Computed values

Q: What does DFT-PBE give for Fe2Co3Ni in No. 8 (+0.75% (100) biaxial strain)?
A: The unit-cell edge length a is 8.362 Å, the b is 4.036 Å, the lattice constant c is 4.952 Å, the density is 8.450 g/cm^3, the avg. NN distance r_NN is 2.407 Å and the min. Ni–1NN distance is 2.459 Å.

Task: estimate the DFT-PBE result for FeB-type HfSi in No. 62 (+1% strain along the [100] axis, no transverse cell relaxation).
Answer: calculated E_gap 0.00 eV

Task: estimate the LAK result for ZrVCSn in No. 25 (remark: doubtful: it includes the strain energy of another functional's geometry).
Answer: formation enthalpy 0.63 eV atom⁻¹

Q: What does PET-OMAD-S (machine-learned potential) give for ordered ZnSe0.5Te0.5 in No. 156 (+4.5% shear deformation between [11-20] and [1-100]) (remark: without LO-TO splitting)?
A: The ω_max(Γ) is 210 cm⁻¹.

Task: estimate the DFT-PBE result for cubic perovskite SrNbO3 in No. 221 (-1.2% (001) biaxial strain) (remark: doubtful).
Answer: strain-induced change in total energy 4.562 meV per atom

Q: What does DFT (LDA) give for L10 PtZn in No. 123 (-1% (001) biaxial strain)?
A: The softest optical mode frequency at q = 0 (negative if unstable) is 160.8 cm⁻¹.

Task: estimate the PET-OMAD-S (machine-learned potential) result for TiTa3NbC5 in No. 44 (+1.5% uniaxial strain parallel to [001]).
Answer: atomic volume 10.8 Å3/atom

Task: estimate the WC result for L10 NiFe (+0.5% (001) biaxial strain).
Answer: calculated E_gap 0.00 eV

Task: estimate the DFT-PBE result for ordered In0.75Al0.25As in No. 160 (-0.75% (0001) biaxial strain).
Answer: strain-induced change in total energy 1.131 meV per atom and average in-plane stress (tensile positive) -0.853 GPa

Q: What does PBE+U give for AgFeNbO4 in No. 91?
A: The maximum site-projected spin moment is 3.730 Bohr magnetons.

Task: estimate the PET-OMat-S+D3(BJ) (machine-learned potential) result for ordered W0.5Mo0.5STe in No. 187.
Answer: atomic volume 20.5 Å3/atom

Q: What does DFT-PBEsol give for ordered In0.5Al1.5O3 in No. 8?
A: The calculated E_gap is 2.37 eV.

Q: What does DFT-PBEsol give for a 2D sheet of CoMoS2Se2 (uniaxial strain of +3% in the sheet plane, transverse to the shortest primitive vector)?
A: The vacuum work function is 4.99 eV.

Task: estimate the SevenNet-0 (machine-learned potential) result for Mg3SeTe2 in No. 44.
Answer: atomic volume 31.6 Å3/atom

Task: estimate the DFT-PBEsol result for TaTiSi2 in No. 166 (at the lattice parameters of WTiSi2).
Answer: N(E) within ~0.2 eV of E_F 0.567 states/eV per atom and mean Fermi velocity ⟨v_F⟩ 4.192 10⁵ m/s

Task: estimate the DFT-PBEsol result for CoPdSi2 in No. 4.
Answer: min. Pd–1NN distance 2.426 Å and distance from Pd to its farthest first-shell neighbor 2.855 Å

Q: What does PBE+U give for a 2D sheet of CdNi2Br6 (uniaxial strain of +2% in the sheet plane, transverse to the shortest primitive vector)?
A: The net spin moment is 0.44 μ_B/atom.

Q: What does DFT-r2SCAN give for In5GaAlN7 in No. 160 (+2.4% (0001) biaxial strain)?
A: The calculated E_g (direct) is 0.191 eV.

Task: estimate the DFT (LDA) result for FePtPdNi in No. 47 (+2% strain along the [010] axis, no transverse cell relaxation).
Answer: N(E) within ~0.2 eV of E_F 0.932 states/eV per atom, mean Fermi velocity ⟨v_F⟩ 2.952 10⁵ m/s, spin polarization near E_F -54.99 % and maximum site-projected spin moment 3.152 Bohr magnetons

Task: estimate the DFT-PBE result for TaMo3N4 in No. 166.
Answer: N(E) within ~0.2 eV of E_F 0.665 states/eV per atom

Task: estimate the Tersoff (force field) result for BC8 Ge (at 3 gigapascals).
Answer: softest optical mode frequency at q = 0 (negative if unstable) 112.2 cm⁻¹

Task: estimate the MACE-MPA-0+D3(BJ) (machine-learned potential) result for RbAgO in I4/mmm (-1% biaxial strain in the (001) plane).
Answer: atomic volume 24.2 Å3/atom
When unstrained RbAgO (I4/mmm) is measured, the volume is 23.74 Å³/atom (diffraction).

Task: estimate the DFT-PBEsol result for cubic fluorite CeO2 (at 16 gigapascals).
Answer: calculated E_gap 2.16 eV
Experimentally, CeO2 (fluorite, Fm-3m) at ambient pressure has a band gap of 3.23 eV (diffuse reflectance).

Task: estimate the DFT (LDA) result for Fe2HfTiO6 in R3 (at 4.5 GPa).
Answer: change in cell volume -5.705 %